First-principles data

HSE run on CaAu2O4 in I41/a finished: magnetic moment = 0.00 μB per atom
r2SCAN+U run on BiCo2O6 in No. 162 finished: theoretical band gap = 0.00 eV
r²SCAN run on BaGa4O7(31-1) in No. 15 finished: surface energy = 1.03 J/m²
r²SCAN run on HgCd4S5 in R3m, (11-20) surface finished: ionization energy = 6.08 eV
the Boltzmann equation for a metal (r2SCAN, scaled by Ziman's formula, with PBEsol's spin-orbit correction) run on TaAl2 in No. 62 finished: phonon-limited resistivity at 77 K by Ziman's formula in r2SCAN, with any correction for spin-orbit coupling = 3.89 μΩ cm
HSE run on KNaSO4 in No. 156 finished: theoretical band gap = 7.22 eV
r²SCAN run on Co2SiO4 in No. 62 finished: volume = 10.4 Å³ per atom; vs experimental value: volume 10.54 Å³/atom (diffraction)
Boltzmann equation in r2SCAN, with Be's mass set to 112.4 run on chalcopyrite BeGeAs2, temperature: 300, mass of: Be, mass: 112.4 finished: mean lattice thermal conductivity at 300 K by the Boltzmann equation in r2SCAN, with one element's mass changed = 27.49 W/(m K), lattice thermal conductivity in its best direction at 300 K by the Boltzmann equation in r2SCAN, with one element's mass changed = 27.78 W/(m K), lattice thermal conductivity in its worst direction at 300 K by the Boltzmann equation in r2SCAN, with one element's mass changed = 26.90 W/(m K), ratio of the best direction's lattice thermal conductivity to the worst's at 300 K by the Boltzmann equation in r2SCAN, with one element's mass changed = 1.03, mean lattice thermal conductivity with one isotope of each element at 300 K by the Boltzmann equation in r2SCAN, with one element's mass changed = 27.84 W/(m K), mean width of the phonons, as a share of their frequency, at 300 K by the Boltzmann equation in r2SCAN, with one element's mass changed = 0.50 %
rev-vdW-DF2 run on Y6C3Se2 in C2/m finished: volume = 21.1 Å³ per atom
HSE run on MgBeSn2P4 in No. 82 finished: magnetic moment = 0.00 μB per atom
r²SCAN run on Laves phase Ti2Ni3Si finished: formation energy = -0.64 eV per atom
r2SCAN+rVV10 run on Ge4SbTe5 in No. 71 finished: formation energy = 0.01 eV per atom
r²SCAN run on Lu2CdO4 in No. 227 finished: lattice thermal conductivity in its best direction at 300 K by the Boltzmann equation in r2SCAN = 12.14 W/(m K)
HSE run on Sr2PdO3 in No. 71 finished: theoretical least direct gap = 2.29 eV, theoretical band gap with spin-orbit coupling = 2.04 eV
strained cells' levels (r2SCAN, without spin-orbit coupling) run on TlBiSe2 in R-3m finished: electrons' deformation potential = 3.9 eV
r2SCAN+rVV10 run on La2H3O in No. 224 finished: shear modulus = 43 GPa, Young's modulus = 111 GPa
r2SCAN+rVV10 run on CuZn2AlTe4 in No. 121 finished: lattice thermal conductivity along a at 300 K by the Boltzmann equation in r2SCAN = 12.62 W/(m K), lattice thermal conductivity along b at 300 K by the Boltzmann equation in r2SCAN = 12.62 W/(m K), lattice thermal conductivity along c at 300 K by the Boltzmann equation in r2SCAN = 12.33 W/(m K), free path beyond which half of the heat is carried at 300 K by the Boltzmann equation in r2SCAN = 227.6 nm, mean lattice thermal conductivity with one isotope of each element at 300 K by the Boltzmann equation in r2SCAN = 12.87 W/(m K), share of the heat-carrying phonons' scattering that is by four-phonon collisions at 300 K by the Boltzmann equation in r2SCAN = 16.4 %
HSE run on In2TeS4 in No. 87 finished: complexity factor of the holes in HSE06 = 2.9, hole mass in HSE06, in the lightest direction = 2.31 mₑ, hole mass in HSE06, in the heaviest direction = 4.98 mₑ, least vertical distance from the holes' band to the next, near its edge, in HSE06 = 0.37 eV, assured complexity factor of the holes in HSE06 = 2.3, assured density-of-states mass of the holes in HSE06 = 4.42 mₑ
Meep, on r2SCAN run on La4Pt3Ag in No. 25 finished: wire-grid extinction ratio at 248 nm = 26.1 dB, wire-grid transmittance at 248 nm = 45 %
r²SCAN run on BaSrZnWO6 in F-43m finished: formation energy = -2.69 eV per atom
r²SCAN run on wolframite-type ScNbO4 finished: lattice thermal conductivity in its best direction at 300 K by the Boltzmann equation in r2SCAN = 10.48 W/(m K)
Meep, on r2SCAN run on Sr2AlGe3 in No. 62 finished: wire-grid extinction ratio at 193 nm = 11.4 dB, wire-grid transmittance at 193 nm = 26 %
r²SCAN run on Ca2AgGa7 in No. 115 finished: volume = 19.8 Å³ per atom
HSE06 without spin-orbit coupling, over all directions run on Ba2SrUO6 in P21/c, carriers: electrons (remark: or more) finished: electron effective mass = 50.00 electron masses